At the GGA-PBEsol level, Na2LaSbTe4 (space group P2/m) (remark: without LO-TO splitting) shows a highest phonon wavenumber at q = 0 (without LO–TO splitting) of 161 1/cm. According to PET-MAD-S 1.6 (machine-learned potential), Ga2GeS (space group I-42d, #122) (remark: without LO-TO splitting) has a highest phonon wavenumber at q = 0 (without LO–TO splitting) of 303 1/cm. According to HSE, Al3B2As5 (space group R3m, #160) ((10-10) in-plane biaxial strain of +1.2%) has a lowest zone-centre optic mode frequency (negative when imaginary) of 56.76 1/cm. At the HSE level, CaMgIn (space group P4/nmm) (at 3 GPa) shows a calculated energy band gap of 0.00 eV. According to PET-OMat-S (machine-learned potential), GaCd2AgSe4 (space group I-4, #82) has a VRH shear modulus G of 16.54 GPa, an E_Hill of 44.40 GPa, a stiffness matrix element C11 of 59.86 GPa, a stiffness matrix element C12 of 40.21 GPa, a stiffness matrix element C13 of 40.07 GPa and a stiffness matrix element C33 of 61.15 GPa. According to r²SCAN, LaYO2H2 (space group P-4m2) (2 + 2 superlattice) has an E_form of -2.43 eV/atom. According to r²SCAN, NbMo2Si6 (space group C222) (-1% biaxial strain in the (001) plane) has a lowest zone-centre optic mode frequency (negative when imaginary) of 183.1 1/cm. At the optB88-vdW level, Ir2VMo (space group P4/mmm, #123) shows an electronic DOS in a window of about ±0.2 eV centered on the Fermi energy of 0.934 states/eV per atom and a mean Fermi speed of 4.439 10⁵ m/s. According to GW (G0W0 from r2SCAN), ScRbO2 (space group P63/mmc, #194) (under 3 GPa) has a calculated direct gap E_g,dir of 6.105 eV. According to vdW-DF2, CaSrBr2 (space group R-3m, #166) (under uniaxial strain of +3% in the [1-100] direction) has a lowest zone-centre optic mode frequency (negative when imaginary) of 33.83 1/cm. According to LDA, orthorhombic PtSi (space group Pnma, #62) ((100) in-plane biaxial strain of +3%) has an electronic DOS in a window of about ±0.2 eV centered on the Fermi energy of 0.257 states/eV per atom, an energy relative to the unstrained structure of 24.83 meV/atom and a mean biaxial stress (tension positive) of 8.488 GPa. At the MACE-MPA-0 (machine-learned potential) level, Al3Rh2Ta (space group P4mm, #99) shows an E_form of -0.67 eV/atom. At the optPBE-vdW level, SiSSe (space group Cmmm, #65) (under 2 GPa) shows a volume per atom of 23.5 Å³ per atom. At the MS0 level, WMo2Ta3B6 (space group C2, #5) shows an electronic DOS in a window of about ±0.4 eV centered on the Fermi energy of 0.329 states/eV per atom. At the TM level, Cu4PtLa (space group P-6m2, #187) shows an electronic DOS in a window of about ±0.2 eV centered on the Fermi energy of 0.475 states/eV per atom. According to AM05, Na2LiRhH6 (space group P-3m1) has a lowest zone-centre optic mode frequency (negative when imaginary) of 129.8 1/cm. According to rSCAN, Al3Ga2P3As2 (space group Imm2, #44) (remark: doubtful: it includes the strain energy of another functional's geometry) has an E_form of -0.62 eV/atom. At the r²SCAN level, Ga4Pb3CaO10 (space group P1, #1) shows a static ε_r of 46.7. At the GW (G0W0 from PBEsol) level, tetragonal rutile SnO2 ((100) in-plane biaxial strain of -0.75%) shows a calculated direct gap E_g,dir of 2.631 eV. When unstrained SnO2 (rutile, P42/mnm) is measured, the band gap is 3.8 eV (powder, UV-vis-NIR diffuse reflectance). At the r²SCAN level, Ga2CuAg (space group I-4m2, #119) shows an electronic DOS in a window of about ±0.2 eV centered on the Fermi energy of 0.330 states/eV per atom, a mean Fermi speed of 10.69 10⁵ m/s, a direction-averaged Drude plasma frequency of 8.831 eV, a free-carrier plasma energy in the ab plane of 8.972 eV, a free-carrier plasma energy in the c direction of 8.543 eV and a direction-averaged resistivity scaling figure of merit (ρ_0λ) of 7.481 10⁻¹⁶ Ω m². At the r2SCAN+D3(BJ)-ATM level, ZnSe (under uniaxial strain of -1.5% in the [001] direction) shows a static ε_r of 9.3. Experiment gives unstrained ZnSe (cubic, F-43m) a static permittivity of 9.1 (300 K). According to r²SCAN, Ca2AlGaNb2O10 (space group C2) has a reciprocal of the direction-averaged inverse hole effective mass of 2.479 m0. According to AM05, Mg5S4Se (space group I4/mmm, #139) has a calculated direct gap E_g,dir of 2.675 eV. According to HSE06+D3(BJ), PtZrHfS6 (space group P3m1, #156) ((0001) in-plane biaxial strain of +0.75%) (remark: without LO-TO splitting) has a highest phonon wavenumber at q = 0 (without LO–TO splitting) of 371 1/cm.